Simulation summary

According to PBE+D3(BJ), Cu2BiSbO4 (P21/m) has a calculated density of 7.652 g/cm^3, a mean distance to the closest neighbouring atom of 2.057 angstrom, a unit-cell parameter a of 5.281 angstrom, a unit-cell parameter b of 3.560 angstrom, a c of 12.05 angstrom and a cell angle beta (conventional cell) of 90.64 degrees.

At the GGA-PBEsol level, fluorite-type PtAl2 shows a calculated density of 8.035 g/cm^3, a mean distance to the closest neighbouring atom of 2.557 angstrom, a unit-cell parameter a of 5.905 angstrom and a ⟨d_NN⟩ (Al site, 4-fold coordination) of 2.557 angstrom. In the lab, it shows a density of 7.963 g/cm³ (X-ray) and a = 5.922 Å (cubic).

According to DFT-LDA, PbPt3S4 (Pmmm, No. 47) has a calculated density of 9.360 g/cm^3, a mean distance to the closest neighbouring atom of 2.354 angstrom, a unit-cell parameter a of 3.439 angstrom, a unit-cell parameter b of 3.555 angstrom, a c of 13.36 angstrom and a ⟨d_NN⟩ (Pb site, 4-fold coordination) of 2.817 angstrom.

At the GGA-PBEsol level, LiDy4FeCd2 (R-3m, No. 166) shows a calculated density of 8.280 g/cm^3, a mean distance to the closest neighbouring atom of 2.980 angstrom, a unit-cell parameter a of 5.131 angstrom, a c of 24.74 angstrom and a ⟨d_NN⟩ (Fe site, 8-fold coordination) of 3.011 angstrom.

According to r²SCAN, Nb3Pt3SnGeSi2 (Pm, No. 6) has a calculated density of 10.55 g/cm^3, a mean distance to the closest neighbouring atom of 2.518 angstrom, a unit-cell parameter a of 6.605 angstrom, a unit-cell parameter b of 3.921 angstrom, a c of 6.794 angstrom and a cell angle beta (conventional cell) of 95.96 degrees.

According to GGA-PBE, LiAuS2 (P-1, No. 2) (P-1 order with 64% unlike pairs) has a calculated density of 5.053 g/cm^3, a mean distance to the closest neighbouring atom of 2.381 angstrom, a unit-cell parameter a of 6.662 angstrom, a unit-cell parameter b of 6.667 angstrom and a c of 9.107 angstrom.

According to GGA-PBEsol, FePdCo2 (P4/mmm, No. 123) has a calculated density of 9.852 g/cm^3, a mean distance to the closest neighbouring atom of 2.553 angstrom, a unit-cell parameter a of 3.610 angstrom, a c of 3.622 angstrom and a ⟨d_NN⟩ (Co site, 12-fold coordination) of 2.556 angstrom.

At the GGA-PBEsol level, ZrSi4CGe4 (Cm, No. 8) shows a calculated density of 4.368 g/cm^3, a mean distance to the closest neighbouring atom of 2.210 angstrom, a unit-cell parameter a of 13.23 angstrom, a unit-cell parameter b of 3.468 angstrom, a c of 9.570 angstrom and a cell angle beta (conventional cell) of 118.8 degrees.

At the PBE+D3(BJ) level, CuInCl4 (C2/m, No. 12) shows a calculated density of 3.852 g/cm^3, a mean distance to the closest neighbouring atom of 2.527 angstrom, a unit-cell parameter a of 11.80 angstrom, a unit-cell parameter b of 3.719 angstrom, a c of 6.387 angstrom and a cell angle beta (conventional cell) of 99.94 degrees.

At the GGA-PBEsol level, Al3P2As (Imm2, No. 44) shows a calculated density of 2.837 g/cm^3, a mean distance to the closest neighbouring atom of 2.382 angstrom, a unit-cell parameter a of 3.920 angstrom, a unit-cell parameter b of 11.75 angstrom, a c of 5.536 angstrom and a ⟨d_NN⟩ (Al site, 4-fold coordination) of 2.399 angstrom.

At the r²SCAN level, Al7P2As5 (R3m, No. 160) shows a calculated density of 3.343 g/cm^3, a mean distance to the closest neighbouring atom of 2.419 angstrom, a unit-cell parameter a of 3.974 angstrom, a c of 68.15 angstrom and a ⟨d_NN⟩ (Al site, 4-fold coordination) of 2.434 angstrom.

According to GGA-PBE, CsCl-type AuMg (+3.6% uniaxial strain along [001]) has a calculated density of 10.14 g/cm^3, a mean distance to the closest neighbouring atom of 2.867 angstrom, a minimum first-shell coordination distance d_min of Au of 2.867 angstrom, a largest Au–ligand distance in the first coordination shell of 2.867 angstrom and a ⟨ε_⊥⟩ of -1.488 %.

At the GGA-PBEsol level, ordered In0.6Ga0.4Sb0.6As0.4 (Imm2, No. 44) shows a calculated density of 5.618 g/cm^3, a mean distance to the closest neighbouring atom of 2.641 angstrom, a unit-cell parameter a of 4.368 angstrom, a unit-cell parameter b of 4.380 angstrom, a c of 30.87 angstrom and a ⟨d_NN⟩ (Sb site, 4-fold coordination) of 2.716 angstrom.

At the GGA-PBEsol level, RuCo2PtSi8 (P2/m, No. 10) shows a calculated density of 6.374 g/cm^3, a mean distance to the closest neighbouring atom of 2.307 angstrom, a unit-cell parameter a of 6.612 angstrom, a unit-cell parameter b of 3.809 angstrom, a c of 6.965 angstrom and a cell angle beta (conventional cell) of 108.4 degrees.

According to GGA-PBEsol, Zn3AsSb (Pm-3m, No. 221) has a calculated density of 5.983 g/cm^3, a mean distance to the closest neighbouring atom of 2.587 angstrom, a unit-cell parameter a of 4.777 angstrom and a ⟨d_NN⟩ (Zn site, 2-fold coordination) of 2.389 angstrom.

According to DFT-LDA, V3Pt (Pm-3n) has a calculated density of 11.01 g/cm^3, a mean distance to the closest neighbouring atom of 2.428 angstrom, a unit-cell parameter a of 4.717 angstrom and a ⟨d_NN⟩ (Pt site, 12-fold coordination) of 2.637 angstrom. As measured, it has a = 4.817 Å (X-ray powder diffraction).

At the rev-vdW-DF2 level, InBN2 (P-6m2) shows a calculated density of 5.312 g/cm^3, a mean distance to the closest neighbouring atom of 1.901 angstrom, a unit-cell parameter a of 3.292 angstrom and a ⟨d_NN⟩ (In site, 3-fold coordination) of 1.901 angstrom.

According to GGA-PBEsol, InRuF4 (P-43m) has a calculated density of 4.133 g/cm^3, a mean distance to the closest neighbouring atom of 2.079 angstrom, a unit-cell parameter a of 4.895 angstrom and a ⟨d_NN⟩ (Ru site, 4-fold coordination) of 2.059 angstrom.

At the GGA-PBEsol level, B4N3Sb (Pmm2, No. 25) shows a calculated density of 5.105 g/cm^3, a mean distance to the closest neighbouring atom of 1.726 angstrom, a unit-cell parameter a of 2.659 angstrom, a unit-cell parameter b of 6.479 angstrom, a c of 3.909 angstrom and a ⟨d_NN⟩ (Sb site, 4-fold coordination) of 2.302 angstrom.

At the GGA-PBEsol level, LiSrAlF6 (P312, No. 149) shows a calculated density of 3.422 g/cm^3, a mean distance to the closest neighbouring atom of 1.908 angstrom, a unit-cell parameter a of 5.075 angstrom, a c of 5.125 angstrom and a ⟨d_NN⟩ (Sr site, 6-fold coordination) of 2.422 angstrom. In the lab, LiSrAlF6 (trigonal, P-31c) shows a density of 3.45 g/cm³ (300 K).

According to GGA-PBEsol, Cd3In2O6 (R3m, No. 160) has a calculated density of 6.670 g/cm^3, a mean distance to the closest neighbouring atom of 2.165 angstrom, a unit-cell parameter a of 3.560 angstrom, a c of 45.11 angstrom and a mean first-shell distance at the In site of 2.191 angstrom.

According to GGA-PBEsol, LaBiAl2O6 (Imm2, No. 44) has a calculated density of 7.601 g/cm^3, a mean distance to the closest neighbouring atom of 2.000 angstrom, a unit-cell parameter a of 5.352 angstrom, a unit-cell parameter b of 7.528 angstrom, a c of 5.398 angstrom and a ⟨d_NN⟩ (Bi site, 5-fold coordination) of 2.421 angstrom.

According to GGA-PBE, In2GaSc2Sb5 (Imm2, No. 44) has a calculated density of 4.702 g/cm^3, a mean distance to the closest neighbouring atom of 2.806 angstrom, a unit-cell parameter a of 4.599 angstrom, a unit-cell parameter b of 23.11 angstrom, a c of 6.632 angstrom and a ⟨d_NN⟩ (Sc site, 4-fold coordination) of 2.867 angstrom.

At the GGA-PBEsol level, Bi2InN3 (Immm, No. 71) shows a calculated density of 10.43 g/cm^3, a mean distance to the closest neighbouring atom of 2.383 angstrom, a unit-cell parameter a of 3.463 angstrom, a unit-cell parameter b of 5.024 angstrom, a c of 10.53 angstrom and a ⟨d_NN⟩ (Bi site, 6-fold coordination) of 2.533 angstrom.

At the GGA-PBEsol level, CuHg3 (P6_3/mmc, No. 194) shows a calculated density of 14.37 g/cm^3, a mean distance to the closest neighbouring atom of 2.819 angstrom, a unit-cell parameter a of 6.316 angstrom, a c of 4.452 angstrom and a minimum pair distance r_min around Hg sites of 2.819 angstrom.

According to GGA-PBE, ordered Si0.5Ge0.5 (R3m, No. 160) has a calculated density of 3.815 g/cm^3, a mean distance to the closest neighbouring atom of 2.421 angstrom, a unit-cell parameter a of 3.953 angstrom, a c of 48.59 angstrom and a ⟨d_NN⟩ (Ge site, 4-fold coordination) of 2.424 angstrom.

At the r²SCAN level, Pb3HfZr2O9 (Cmmm, No. 65) shows a calculated density of 8.727 g/cm^3, a mean distance to the closest neighbouring atom of 2.194 angstrom, a unit-cell parameter a of 5.863 angstrom, a unit-cell parameter b of 17.69 angstrom, a c of 4.134 angstrom and a ⟨d_NN⟩ (Zr site, 6-fold coordination) of 2.081 angstrom.

According to GGA-PBE, Ca2LaTaO6 (I4/m, No. 87) has a calculated density of 5.565 g/cm^3, a mean distance to the closest neighbouring atom of 2.137 angstrom, a unit-cell parameter a of 5.887 angstrom, a c of 8.542 angstrom and a ⟨d_NN⟩ (La site, 6-fold coordination) of 2.359 angstrom.

At the GGA-PBEsol level, Co5Pd3SiGe3 (P3m1, No. 156) shows a calculated density of 9.565 g/cm^3, a mean distance to the closest neighbouring atom of 2.390 angstrom, a unit-cell parameter a of 3.986 angstrom, a c of 10.85 angstrom and a mean first-shell distance at the Pd site of 2.721 angstrom.

According to GGA-PBEsol, CrMoCN (Cm) has a calculated density of 7.636 g/cm^3, a mean distance to the closest neighbouring atom of 1.979 angstrom, a unit-cell parameter a of 5.481 angstrom, a unit-cell parameter b of 2.841 angstrom, a c of 5.411 angstrom and a cell angle beta (conventional cell) of 116.1 degrees.

According to GGA-PBE, ordered Al0.5Ga1.5O3 (Cm, No. 8) has a calculated density of 5.147 g/cm^3, a mean distance to the closest neighbouring atom of 1.853 angstrom, a unit-cell parameter a of 12.38 angstrom, a unit-cell parameter b of 3.056 angstrom, a c of 5.826 angstrom and a cell angle beta (conventional cell) of 103.5 degrees.

According to GGA-PBEsol, SnSiO4 (F-43m) has a calculated density of 2.604 g/cm^3, a mean distance to the closest neighbouring atom of 1.663 angstrom, a unit-cell parameter a of 8.132 angstrom and a ⟨d_NN⟩ (Sn site, 4-fold coordination) of 1.906 angstrom.